At the HSE06 level, a neutral tellurium interstitial in triclinic Pb3 Se1 Te2 in P-1, No. 2 (24-atom host supercell) shows a computed max. energy gap near EF of 0.568 eV and a computed occupied-unoccupied gap of 0.568 eV.

Experimentally, undoped Ge1 Mg1 P2 (sphalerite, F-43m) has a band gap of 2.0 eV. According to HSE06, a gold substitutional on magnesium in tetragonal Ge1 Mg1 P2 in I-42d, No. 122 (site fraction 1/10) (remark: doubtful: a missing or small moment may come from starting with too little spin, or none) has a computed max. energy gap near EF of 1.296 eV and a computed occupied-unoccupied gap of 0.000 eV.

At the PBEsol level, a sulfur substitutional on selenium in orthorhombic ordered BaSe₀.₅Te₀.₅ in Pmmn, No. 59 (site fraction 1/8) shows a computed max. energy gap near EF of 1.504 eV and a computed occupied-unoccupied gap of 1.504 eV.

When undoped Al2 Ru1 (Fddd) is measured, the band gap is 0.3 eV (polycrystal, 95% dense, Arrhenius fit of resistivity above 500 K). According to HSE06, a manganese substitutional on ruthenium in orthorhombic Al2 Ru1 in Fddd, No. 70 (site fraction 1/16) has a computed max. energy gap near EF of 0.587 eV and a computed occupied-unoccupied gap of 0.000 eV.

According to HISS, a neutral oxygen vacancy (site 2 of 2) in monoclinic F1 Na1 O4 S1 Zn1 in C2/c, No. 15 (32-atom host supercell) has a computed max. energy gap near EF of 6.519 eV and a computed occupied-unoccupied gap of 6.519 eV.

According to HSE06, a zinc substitutional on aluminum (site 1 of 2) in orthorhombic Al3 Ga2 In2 Sb7 in Imm2, No. 44 (site fraction 1/6) has a computed max. energy gap near EF of 0.938 eV and a computed occupied-unoccupied gap of 0.000 eV.

At the HSE12 level, monoclinic Br5 Li2 Mn1 in Cm, No. 8 shows a computed max. energy gap near EF of 2.511 eV, a computed occupied-unoccupied gap of 1.931 eV and a maximum spin magnetic moment on a single atom of 4.070 μB.

At the HSE06 level, a neutral F vacancy (4-fold site) in CsRbTeF6 in P3 (27-atom cell) shows a computed max. energy gap near EF of 2.330 eV, a computed occupied-unoccupied gap of 2.330 eV, a cell spin magnetic moment of 1 μB and a maximum spin magnetic moment on a single atom of 0.235 μB.

Measurements on undoped ZnGeAs2 (chalcopyrite, I-42d) find a band gap of 1.15 eV (at Γ). At the DD-RSH-CAM level, a selenium substitutional on zinc in chalcopyrite ZnGeAs₂ in I-42d, No. 122 (site fraction 1/16) shows a computed max. energy gap near EF of 0.888 eV and a computed occupied-unoccupied gap of 0.888 eV.

As measured, undoped CuGaSe2 (chalcopyrite, I-42d) has a band gap of 1.68 eV. At the HSE06 level, a platinum substitutional on copper in chalcopyrite CuGaSe₂ (doped with 10% platinum) shows a computed max. energy gap near EF of 0.991 eV, a computed occupied-unoccupied gap of 0.991 eV, a cell spin magnetic moment of 1 μB and a maximum spin magnetic moment on a single atom of 0.511 μB.

At the HSE06 level, tetragonal Ge1 O8 Zr3 in I-42m, No. 121 shows a computed max. energy gap near EF of 5.767 eV and a computed occupied-unoccupied gap of 5.767 eV.

According to r2SCAN+D3(BJ)-ATM, an antimony substitutional on selenium in tetragonal As1 Cd4 I1 Se2 in I-42m, No. 121 (site fraction 1/8) has a computed max. energy gap near EF of 0.678 eV and a computed occupied-unoccupied gap of 0.000 eV.

At the HSE06 level, monoclinic Cd2 Mg1 S7 Zn4 in Cm, No. 8 shows a computed max. energy gap near EF of 2.916 eV and a computed occupied-unoccupied gap of 2.916 eV.

At the HSE03 level, Al substituting for Ga (site 2 of 3) in InGa2As3 in Pmm2 (1 in 8) shows a computed max. energy gap near EF of 0.788 eV and a computed occupied-unoccupied gap of 0.788 eV.

When undoped Cu2ZnSiSe4 (wurtz-stannite, Pmn21) is measured, the band gap is 2.2 eV (300 K, indirect). According to r2SCAN, a bismuth substitutional on selenium (site 3 of 3) in wurtzstannite Cu₂ZnSiSe₄ (site fraction 1/16) has a computed max. energy gap near EF of 0.561 eV and a computed occupied-unoccupied gap of 0.117 eV.

According to PBE0@PBE, a neutral selenium vacancy in cubic ordered Zn₀.₂₅Cd₀.₇₅Se in P-43m, No. 215 (32-atom host supercell) has a computed max. energy gap near EF of 2.736 eV and a computed occupied-unoccupied gap of 2.736 eV.

According to r2SCAN0, an arsenic substitutional on sulfur (next to 2 S) in monoclinic Na1 S3 Tl1 in Cm, No. 8 (site fraction 1/18) has a computed max. energy gap near EF of 2.156 eV, a computed occupied-unoccupied gap of 2.156 eV, a cell spin magnetic moment of 1 μB and a maximum spin magnetic moment on a single atom of 0.303 μB.

Measurements on undoped Hf3N4 (I-43d) find a band gap of 1.8 eV (at an unstated temperature, by x-ray absorption and emission). According to HSE06, a zinc substitutional on hafnium in cubic Hf₃N₄ (doped with 8.33% zinc) has a computed max. energy gap near EF of 2.136 eV and a computed occupied-unoccupied gap of 0.000 eV.

According to optB86b-vdW, Na2ZnO2 in P21/c has a computed max. energy gap near EF of 1.607 eV and a computed occupied-unoccupied gap of 1.607 eV.

At the PBEsol level, trigonal Cd1 Mg1 Te6 Zn4 in P3m1, No. 156 shows a computed max. energy gap near EF of 0.946 eV and a computed occupied-unoccupied gap of 0.946 eV.

According to HSE06, a lutetium substitutional on scandium in orthorhombic perovskite ScAlO₃ (doped with 25% lutetium) has a computed max. energy gap near EF of 6.511 eV and a computed occupied-unoccupied gap of 6.511 eV.

Measurements on undoped InS (orthorhombic, Pnnm) find a band gap of 1.9 eV. At the DD-RSH-CAM level, a palladium substitutional on indium in orthorhombic InS in Pnnm, No. 58 (site fraction 1/16) (remark: doubtful) shows a computed max. energy gap near EF of 1.129 eV and a computed occupied-unoccupied gap of 1.129 eV.

According to HSE06, rhombohedral Bi6 Mo1 O12 in R-3, No. 148 has a computed max. energy gap near EF of 2.875 eV and a computed occupied-unoccupied gap of 2.875 eV.

According to HSE06, a neutral germanium antisite on the tin site in tetragonal Ge9 Si2 Sn1 in P-4m2, No. 115 (48-atom host supercell) has a computed max. energy gap near EF of 0.717 eV and a computed occupied-unoccupied gap of 0.717 eV.

According to DD-r2SCANH, a neutral potassium vacancy in orthorhombic Ag1 Cs1 K1 Sb1 in Ama2, No. 40 (32-atom host supercell) has a computed max. energy gap near EF of 1.447 eV and a maximum spin magnetic moment on a single atom of 0.212 μB.

At the HSEsol level, a neutral tellurium vacancy in orthorhombic ordered CdS₀.₆₂₅Se₀.₁₂₅Te₀.₂₅ in Pmm2, No. 25 (32-atom host supercell) shows a computed max. energy gap near EF of 1.491 eV and a computed occupied-unoccupied gap of 1.491 eV.

At the PBEsol+D3(BJ) level, an indium substitutional on cadmium (site 1 of 3) in monoclinic Cd3 S1 Se6 Zn4 in Cm, No. 8 (doped with 11.1% indium) shows a computed max. energy gap near EF of 0.638 eV and a computed occupied-unoccupied gap of 0.000 eV.

When V2O5 (Pmmn) is measured, the band gap is 2.2 eV (indirect). At the HSE06 level, α-V2O5 in Pmmn (remark: doubtful: it relaxed to a cell whose proportions differ from the given one's by over 8%) shows a computed max. energy gap near EF of 3.659 eV and a computed occupied-unoccupied gap of 3.659 eV.

As measured, undoped Te1 Zn1 (F-43m) has a band gap of 2.3 eV (bulk). According to DD-RSH-CAM, a silicon substitutional on tellurium in Te1 Zn1 (site fraction 1/16) has a computed max. energy gap near EF of 1.974 eV and a computed occupied-unoccupied gap of 0.000 eV.

At the M05-2X level, trigonal In1 Si1 Te3 in P-31m, No. 162 shows a computed max. energy gap near EF of 3.344 eV and a computed occupied-unoccupied gap of 3.344 eV.

At the PBEsol level, a fluorine substitutional on oxygen (site 5 of 7) in β-BaV₂P₄O₁₄ (site fraction 1/28) shows a computed max. energy gap near EF of 1.400 eV and a computed occupied-unoccupied gap of 0.000 eV.

As measured, undoped AgAlS2 (chalcopyrite, I-42d) has a band gap of 3.13 eV. At the DD-RSH-CAM level, a sodium substitutional on silver in chalcopyrite AgAlS₂ (site fraction 1/10) shows a computed max. energy gap near EF of 3.855 eV and a computed occupied-unoccupied gap of 3.855 eV.